First-principles data

| Formula | Symmetry | Case | Theory | Volume [Å³/atom] | observed |
|---|---|---|---|---|---|
| L10 NiPd | P4/mmm | - | MEAM (force field) | 13.1 | - |
| SnHfSiO6 | P2221 | P2221 order with 0% unlike pairs | GGA-PBE | 20.3 | - |
| CdCo5O6 | P3m1 | at 8 GPa | GGA-PBE | 11.7 | - |
| V3Mn3Sn2 | Pm | at 7.5 GPa | MACE-MPA-0 (machine-learned potential) | 13.9 | - |
| SnSi3Ge4 | Amm2 | - | PET-OMAD-S (machine-learned potential) | 22.9 | - |
| Li4In3GaSe8 | R3m | -0.5% biaxial strain in the (0001) plane | PET-MAD-S 1.6+D3(BJ) (machine-learned potential) | 24.7 | - |
| Ba2SrMn3O7 | Pmmm | - | PBE+U | 14.9 | - |
| TiSn2Se6 | C2/m | -1.5% uniaxial strain along [010] | r²SCAN+rVV10 | 25.1 | - |
| Sn3As4 | P6_3/m | - | PET-MAD-S 1.6 (machine-learned potential) | 33.0 | - |
| HfZrO4 | Pc | - | rev-vdW-DF2 | 11.2 | - |
| fcc antimony | - | - | GGA-PBE | 27.4 | volume 24.49 Å³/atom (diffraction) |
| TiMoGeSi3 | C2 | - | GGA-PBEsol | 13.9 | - |
| tungsten disulfide | P2_1/c | -3% uniaxial strain along [001] | PET-OMAD-S (machine-learned potential) | 16.3 | unstrained WS2 (R3m): volume 17.74 Å³/atom (diffraction) |
| HfSiC2 | P6_3mc | at 7.5 GPa | GGA-PBEsol | 12.5 | - |
| RuNbO4 | Cmmm | - | GGA-PBE | 11.4 | - |
| Cd2MgZnTe4 | P2221 | - | GGA-PBEsol | 32.3 | - |
| Sb2SeTe2 | C2/m | - | PET-OMAD-S+D3(BJ) (machine-learned potential) | 27.9 | Sb2SeTe2 (R-3m): volume 30.32 Å³/atom (302 K, diffraction) |
| InGaNAs | P3m1 | -1.2% uniaxial strain along [0001] | PET-OMAD-S (machine-learned potential) | 18.7 | - |
| Hf3SnO8 | I-42m | - | GGA-PBEsol | 11.0 | - |
| GeSi2O6 | C2 | - | GGA-PBEsol | 13.0 | - |
| PdPtAu2 | P-6m2 | - | EAM (force field) | 16.0 | - |
| NbW7 | Cmmm | - | GFN1-xTB (tight binding) | 16.9 | - |
| h-BTO | - | - | r²SCAN | 13.2 | volume 13.21 Å³/atom (296 K, diffraction) |
| BaZrAl8 | C2/m | +3.6% uniaxial strain along [010] | MACE-MPA-0 (machine-learned potential) | 21.0 | - |